First-principles data

Task: estimate the PET-OMAD-S (machine-learned potential) result for V₃N₂ in R-3c.
Answer: cell volume per atom 9.5 A^3/atom

Task: estimate the HSE06 result for MgHgPb2P4 in I-4.
Answer: cell volume per atom 26.5 A^3/atom

In experiments on Ca2In (Pnma), the volume is 32.53 Å³/atom (diffraction).
Task: estimate the PET-MAD-S 1.6 (machine-learned potential) result for Ca₂In in Pnma.
Answer: cell volume per atom 32.0 A^3/atom

Q: What does PET-OMat-S (machine-learned potential) give for PbSn₄Te₅ in I4/m?
A: The cell volume per atom is 33.4 A^3/atom.

Q: What does r2SCAN+SOC give for Ca₂BiS in R-3m?
A: The cell volume per atom is 27.9 A^3/atom.

Q: What does PET-OMat-S (machine-learned potential) give for MgScPt in P-62m?
A: The cell volume per atom is 19.2 A^3/atom.

Q: What does r2SCAN give for PuGa₂ in Fd-3m?
A: The cell volume per atom is 19.5 A^3/atom.

Q: What does r2SCAN give for ScRh2Si in I4/mmm?
A: The cell volume per atom is 14.3 A^3/atom.

Q: What does PBEsol give for Ga₄Si₂TeSe in I-4?
A: The cell volume per atom is 24.6 A^3/atom.

Task: estimate the r2SCAN result for Ag₂Cu₃ in P4/nmm.
Answer: cell volume per atom 13.8 A^3/atom

Task: estimate the SevenNet-0 (machine-learned potential) result for TaFeGe in P-62m.
Answer: cell volume per atom 14.3 A^3/atom

Task: estimate the SevenNet-0 (machine-learned potential) result for Y₄BiTe₃ in Cmmm.
Answer: cell volume per atom 29.9 A^3/atom

Experimentally, PtSn4 (Ccce) has a volume of 23.39 Å³/atom (diffraction).
Task: estimate the PBEsol result for PtSn4 in Ccce.
Answer: cell volume per atom 23.4 A^3/atom

Q: What does HSE06 give for Ir₂ZnAl in P4/mmm?
A: The cell volume per atom is 13.4 A^3/atom.

Q: What does PET-OMAD-S (machine-learned potential) give for Zr₂IrP in P2₁/m?
A: The cell volume per atom is 17.6 A^3/atom.

Task: estimate the PBEsol result for Ba₃Rh₃Cu₂IrSn₆ in F222 (remark: doubtful: it relaxed to a cell whose proportions differ from the given one's by over 8%).
Answer: cell volume per atom 23.5 A^3/atom

Q: What does PBEsol give for Li₂CaGe in Fm-3m?
A: The cell volume per atom is 17.7 A^3/atom.

Task: estimate the MACE-MPA-0 (machine-learned potential) result for Ni₆Fe₄CoPt in P1.
Answer: cell volume per atom 11.8 A^3/atom

Task: estimate the PBEsol result for TaNb₂Mo₅ in I4/mmm.
Answer: cell volume per atom 16.1 A^3/atom

Q: What does MACE-MPA-0 (machine-learned potential) give for Ce₂Fe₂O₃S₂ in I4/mmm?
A: The cell volume per atom is 15.8 A^3/atom.

Task: estimate the PBEsol result for Fe₂CuAl₂Ga in I4/mmm.
Answer: cell volume per atom 12.1 A^3/atom

Task: estimate the r2SCAN result for Sc₂SiGe in Pm.
Answer: cell volume per atom 18.6 A^3/atom

Measurements on La2O3 (Ia-3) find a volume of 18.62 Å³/atom (diffraction).
Q: What does r2SCAN-L give for La₂O₃ in R-3c (remark: doubtful: the cell isn't fully relaxed)?
A: The cell volume per atom is 17.5 A^3/atom.

Q: What does PET-OMAD-S+D3(BJ) (machine-learned potential) give for MgHgTe₂ in Pmn2₁?
A: The cell volume per atom is 32.7 A^3/atom.

Q: What does PET-OMat-S (machine-learned potential) give for MgHfAs in Fmmm?
A: The cell volume per atom is 20.3 A^3/atom.

Q: What does PET-OMat-S (machine-learned potential) give for V₂Ni₈AlGa in P-1?
A: The cell volume per atom is 11.5 A^3/atom.

Q: What does PBEsol give for CaTl₂PbBr₆ in R3?
A: The cell volume per atom is 35.7 A^3/atom.

When BaCuBi (P63/mmc) is measured, the volume is 30.43 Å³/atom (diffraction).
Q: What does r2SCAN give for BaCuBi in I4₁md?
A: The cell volume per atom is 30.8 A^3/atom.

Q: What does HISS give for NbW₄ in I4/m?
A: The cell volume per atom is 16.1 A^3/atom.

Q: What does PBEsol give for Al₄Ga₄SeSTe₁₀ in P1?
A: The cell volume per atom is 29.6 A^3/atom.

Task: estimate the r2SCAN result for BaRhCoSn2 in P4/nmm.
Answer: cell volume per atom 22.4 A^3/atom

Q: What does PBEsol give for MgLaPd₂Zn in I-4m2?
A: The cell volume per atom is 19.7 A^3/atom.